Calculated properties

Q: What does PBEsol give for ScBiO3 (No. 155)?
A: The atomic volume is 14 Å3/atom.
As measured, ScBiO3 (C2) has a volume of 13.73 Å³/atom (diffraction).

Q: What does MACE-MPA-0 (machine-learned potential) give for ReO3-type tungsten trioxide (-2.4% axial strain in the [111] direction)?
A: The energy relative to the unstrained structure is 4.324 meV atom⁻¹ and the uniaxial normal stress (compression negative) is -3.861 GPa.

Task: estimate the PBE result for Cd2SSe (No. 8) (remark: doubtful: it includes the strain energy of another functional's geometry).
Answer: formation energy per atom -0.6 eV/atom

Task: estimate the r2SCAN result for Ta2NbN3 (No. 155).
Answer: bulk modulus B0 351 GPa

Q: What does AM05 give for TiMoN2 (P3m1)?
A: The near-Fermi-level density of states (DOS, window half-width ≈ 0.2 eV) is 0.548 states/eV per atom and the maximum site-projected spin moment is 0.002 Bohr magnetons.

Q: What does PBE give for RbPb2PBr2 (No. 187) ((0001)-plane biaxial strain: +1%)?
A: The unit cell dimension a is 4.344 angstrom, the unit-cell edge length c is 12.47 angstrom, the ρ is 5.628 g/cc, the avg. NN distance rNN is 3.202 angstrom, the min. Br–1NN distance is 3.385 angstrom and the longest Br–X distance (X = first-shell neighbor) is 3.393 angstrom.

Q: What does GFN1-xTB (tight binding) give for In3GaN4 (No. 156) (+0.8% axial strain in the [0001] direction)?
A: The energy relative to the unstrained structure is 0.381 meV atom⁻¹ and the uniaxial normal stress (compression negative) is 0.948 GPa.

Q: What does PBEsol give for Sr2TiPbO6 (No. 123)?
A: The Voigt–Reuss–Hill shear modulus is 81.52 GPa, the E_Hill is 206.7 GPa, the c11 is 283.9 GPa, the c12 is 83.14 GPa and the c13 is 79.60 GPa.

Task: estimate the PBEsol result for Ru2GeSi (No. 123) (remark: doubtful).
Answer: average Fermi velocity 7.752 10⁵ m/s

Task: estimate the PBEsol result for BaInAs (No. 156).
Answer: ρ 5.668 g/cc, avg. NN distance rNN 2.964 angstrom, unit cell dimension a 4.462 angstrom, unit-cell edge length c 5.558 angstrom and average nearest-neighbor distance at the 6-coordinate Ba site 3.386 angstrom

Task: estimate the GFN1-xTB (tight binding) result for NbWS2Se2 (No. 187) (under uniaxial strain of +3% in the [11-20] direction, other dimensions fixed).
Answer: near-Fermi-level density of states (DOS, window half-width ≈ 0.2 eV) 0.787 states/eV per atom, energy relative to the unstrained structure 4.478 meV atom⁻¹ and uniaxial normal stress (compression negative) 3.088 GPa

Q: What does CHGNet 0.3.0 (machine-learned potential) give for Li2MgMn3O8 (No. 166) ((0001)-plane biaxial strain: -1.6%)?
A: The atomic volume is 10 Å3/atom.